DFT results

We ran DFT-LDA on the (10-11) face of rhombohedral antimony (R-3m) (7.2 Å film) and found that its γ_surf is 0.42 J/m^2.
We ran DFT (PBEsol) on the (110) face of Pt2Mo-type VNi2 (10.2 Å film) and found that its work function Φ is 4.98 eV.
We ran DFT (PBE) on TaW (Pm-3m) and found that its volume is 17.1 Å³ per atom.
We ran RPBE on a neutral vacant tellurium site (Va_Te) (site 3 of 5) in a sheet of Bi2Sb2SeTe5 (20-atom cell) and found that its max. atomic spin moment ms is 0.007 μB.
We ran DFT (PBEsol) on a 2D sheet of HgGeBr6 and found that its electron affinity is 5.32 eV.
We ran DFT (PBEsol) on a neutral vacant zinc site (Va_Zn) in Mg2CdZn3O6 (R3) (24-atom cell, from the pure elements) and found that its energy of formation is 5.63 eV.
We ran WC on the (100) face of NaFeAs (sodium iron arsenide) (P4/nmm) (5.8 Å film) (remark: doubtful) and found that its work function Φ is 2.89 eV. In the lab, NaFeAs (P4/nmm) shows a work function of 2.45 eV (on the (001) face, by laser photoemission, on a cleaved crystal).
When MnB2 (P6/mmm) is calculated with DFT (PBE), the density of states within about 0.4 eV of the Fermi energy is 0.252 states/eV per atom and the max. atomic spin moment ms is 2.254 μB. When it is measured, the ordered moment is 2.6 μB (powder, for Mn, neutron diffraction).
When tetragonal scheelite BiVO4 (I41/a) is calculated with r2SCAN meta-GGA, the calculated maximum gap around the Fermi energy is 2.420 eV and the calculated gap between the highest occupied and lowest unoccupied levels is 2.420 eV.
We ran DFT (PBE) on cobalt-site nickel (Ni_Co) (site 6 of 7) in Co7Cu3 (Amm2) (14.3% Ni) and found that its density of states within about 0.4 eV of the Fermi energy is 0.904 states/eV per atom, its electron spin polarization in an energy window around EF is -59.13 %, its total magnetization of the cell is 10.08 μB and its max. atomic spin moment ms is 1.624 μB.
When the (100) face of ZrO2 (zirconium oxide) (P42/nmc) (5.4 Å film) is calculated with HSE06 hybrid DFT, the calculated smallest direct gap is 4.037 eV. Experimentally, ZrO2 (tetragonal, P42/nmc) has a smallest direct gap of 5.87 eV (film, nanostructure, 5 nm layers in Al2O3 nanolaminate, Al2O3 absorption subtracted, optical transmission and reflection).
We ran DFT (PBE) on fluorine-site oxygen (O_F) (10-fold site) in NaYF4 (sodium yttrium fluoride) (R-3m) (6.25% O) and found that its volume change per atom is 0.464 %.
We ran DFT-LDA on the (100) surface of RuCuAl4 (I422) (9.0 Å film) and found that its work function Φ is 4.28 eV.
When Zr4CuHg (P4/mmm) is calculated with DFT (PBE), the unit cell dimension a is 3.205 Å and the lattice constant c is 12.25 Å.
When Mn8Ru4SiGe3 (P-43m) is calculated with DFT (PBEsol) (remark: doubtful), the crystal density is 9.288 g cm⁻³, the average nearest-neighbor distance is 2.497 Å, the unit cell dimension a is 5.797 Å, the average distance from Si to its 8 nearest neighbors is 2.486 Å and the average distance from Ge to its 8 nearest neighbors is 2.518 Å.
We ran DFT (PBE) on SbNbSe4 (P2/m) (remark: doubtful: it includes the strain energy of another functional's geometry) and found that its heat of formation is -0.48 eV/atom.
We ran DFT (PBEsol) on MgZn2CdO4 (Pm) (remark: doubtful) and found that its average electronic part of the relative permittivity is 5.814 and its static refractive index n(0) averaged over directions is 2.411.
When Sb substituting for S in demicheleite-(Cl) (BiSCl) (Pnma) (1 in 8) is calculated with PBE+D3(BJ), the calculated maximum gap around the Fermi energy is 0.930 eV and the calculated gap between the highest occupied and lowest unoccupied levels is 0.116 eV. Measurements on undoped BiSCl (SbSI type, Pnma) find a band gap of 1.89 eV.
We ran DFT (PBE) on the (11-20) face of Hf3Zr (P-6m2) (4.8 Å film) and found that its work function Φ is 3.38 eV.
When K3B2Ta3O12 (P-62m) is calculated with DFT (PBEsol), the unit cell dimension a is 8.806 Å and the lattice constant c is 3.905 Å. Experiment gives K3B2Ta3O12 (P-62m) a = 8.782, c = 3.899 Å (diffraction).
When the (11-20) face of InAl2P2As (P3m1) (8.0 Å film) is calculated with PBE0@PBE, the calculated smallest direct gap is 2.902 eV.
We ran DFT (PBE) on Cr3Mo (Fm-3m) and found that its volume is 12.7 Å³ per atom.
When Co2NiSn2S2 (C2/m) is calculated with DFT (PBE) (remark: doubtful: it includes the strain energy of another functional's geometry), the mixing enthalpy with respect to R-3m Ni3Sn2S2 and R-3m Co3Sn2S2 is 18.90 meV/atom.
When WMoTe4 (Pmn21) is calculated with r2SCAN+SOC, the density of states within about 0.4 eV of the Fermi energy is 0.283 states/eV per atom.
When HfTiSiGe (P1) is calculated with DFT (PBE), the density of states within about 0.4 eV of the Fermi energy is 0.397 states/eV per atom.
We ran rev-vdW-DF2 on PtNiGe2 (Pmn21) and found that its density of states within about 0.4 eV of the Fermi energy is 0.343 states/eV per atom.
When the (10-10) face of FeSi (iron monosilicide) (P63/mmc) (4.8 Å film) is calculated with DFT (PBE) (remark: doubtful), the net magnetization is 0.36 Bohr magnetons per atom.
When the (110) face of MgPb (P4/mmm) (13.1 Å film) is calculated with DFT (PBE), the γ_surf is 0.44 J/m^2.
When In4AlGaP2As4 (P1) is calculated with SevenNet-l3i5 (machine-learned potential), the heat of formation is -0.32 eV/atom.
When the (100) face of ZrTiCoSi2 (I-4m2) (7.6 Å film) is calculated with DFT (PBE), the γ_surf is 1.76 J/m^2.
When a sheet of tetragonal FeTe (P4/nmm) (1 layer) is calculated with DFT (PBEsol), the net magnetization is 0.96 Bohr magnetons per atom.
When a neutral vacant silicon site (Va_Si) (site 6 of 7) in W3MoGeSi7 (Pm) (24-atom cell) is calculated with DFT (PBEsol), the density of states within about 0.4 eV of the Fermi energy is 0.380 states/eV per atom.